formula, space group, expt., functional, volume [Å³/atom]
tetragonal silver zinc phosphate (AgZnPO4), I-4, "AgZnPO4 (P21/c): volume 14.08 Å³/atom (296 K, diffraction)", PBEsol+U, 13.5